Calculated properties

1. TiRh₂Si(100) slab [I4/mmm], t_film = 7.8 Å: HSE12s+SOC calculated energy gap 0.00 eV
2. YBiV₂O₈(100) slab [I4̄m2], t_film = 7.2 Å: HSE06 calculated energy gap 4.59 eV; vs measured: bulk Bi0.5Y0.5VO4 (alloy, I41/amd): band gap = 2.7 eV (diffuse reflectance onset)
3. Hf₂PtSi₂(100) slab [P4/mbm], t_film = 12.6 Å: HSE03+SOC calculated energy gap 0.00 eV
4. ScPtSn, (110) film, about 9 Å thick, with Pd for the outermost Pt: rMS-RPBEl calculated energy gap 0.00 eV
5. BiSb₃S₂Se₂Te₂ [Pm]: evGW0@r²SCAN calculated energy gap 0.46 eV
6. SrMg2Ag4, (100) film, about 11 Å thick (on the ordered crystal's own axes): HSE06 calculated energy gap 0.00 eV
7. Ti4AuZnC2 [P-6m2], (11-20) surface, 7.6 Å film: r²SCAN+SOC calculated energy gap 0.00 eV
8. LaIrAl₂(112̄0) slab [R3m], t_film = 4.4 Å: r²SCAN calculated energy gap 0.00 eV
9. AgCuIn₂Bi₂(110) slab [F222], t_film = 9.7 Å: HSEsol calculated energy gap 0.00 eV
10. SrCa₅O₆ [C2/m]: vdW-DF-cx calculated energy gap 3.53 eV
11. Ti₂WB₂(100) slab [P4/mbm], t_film = 12.0 Å: HSE06 calculated energy gap 0.00 eV
12. HfPtAl [P6̄2m]: r²SCAN+SOC calculated energy gap 0.00 eV
13. Ag2HgSiSe4 [Pmn21]: HSE06 calculated energy gap 1.05 eV
14. Mn3Sn2, (10-11) film, about 9 Å thick, with Si for the outermost Sn: HSE06 calculated energy gap 0.00 eV
15. Ag2GeS3 [Imm2], (100) surface, 7.6 Å film: HSE06 calculated energy gap 2.41 eV; vs measured: Ag2GeS3 (Cmc21): optical gap = 2.04 eV (extrapolated as for an indirect gap, at an unstated temperature, by diffuse reflectance, on a polycrystalline sample)
16. Cs₂GeCl₅I [I4mm]: HSE06 calculated energy gap 2.47 eV
17. anatase-type TaNO: HSE06 calculated energy gap 2.60 eV; vs measured: TaNO (P21/c): band gap = 2.5 eV
18. BaTiV2O8 [P-3m1], (10-10) surface, 4.8 Å film: PBEsol calculated energy gap 0.26 eV
19. YSc₂ZrSb₂(100) slab [I4mm], t_film = 8.3 Å: HSE12s calculated energy gap 0.00 eV
20. LiBa₂CuP₂ [P6̄m2]: r²SCAN calculated energy gap 0.56 eV
21. Mg₂Sn₃GeO₆ [Cm]: HSE06 calculated energy gap 2.52 eV
22. Sr2Ag2In [P4/mbm], (100) surface, 8.1 Å film: HSE06 calculated energy gap 0.00 eV
23. potassium chromite (KCrO₂) [P6₃/mmc], (112̄0) slab, t_film = 4.6 Å: r²SCAN+rVV10 (remark: not the ground state) calculated energy gap 0.49 eV
24. TlNiGaF₆(112̄0) slab [P312], t_film = 5.2 Å: r²SCAN calculated energy gap 2.73 eV
25. Sc₄Pd₂AuIn(112̄0) slab [R3̄m], t_film = 11.8 Å: SCAN+rVV10 calculated energy gap 0.00 eV
26. KGeF₂Cl(010) slab [P2₁/m], t_film = 8.8 Å: PBEsol calculated energy gap 3.26 eV
27. ZrTa₈Nb₂(001) slab [C2/m], t_film = 14.3 Å: r²SCAN calculated energy gap 0.00 eV
28. Pt₅Zn [P4/mmm]: optB88-vdW calculated energy gap 0.00 eV
29. Rb2CdCl2Br2 [I4/mmm], (100) surface, 10.4 Å film: LDA calculated energy gap 2.61 eV
30. ZrIrP [P-62m], (10-10) surface, 22.1 Å film: MVS calculated energy gap 0.00 eV
31. La2STe2 [Cmc21], (010) surface, 8.8 Å film: HSE06 calculated energy gap 2.08 eV
32. Ca2ZrSnP4 [P2/m]: revTPSS calculated energy gap 0.00 eV